compound, space group, theory, cell volume per atom [A^3/atom], measured
hexagonal CdV4GaC2, #187, r2SCAN+SOC, 12.5, -
tetragonal LiAgB2Se4, #82, DFT-r2SCAN, 18.5, -
AlB2-type MoB2, -, DFT-r2SCAN, 8.7, volume = 8.14 Å³/atom (diffraction)
hexagonal Nb2PbC, #194, DFT-r2SCAN, 16.6, -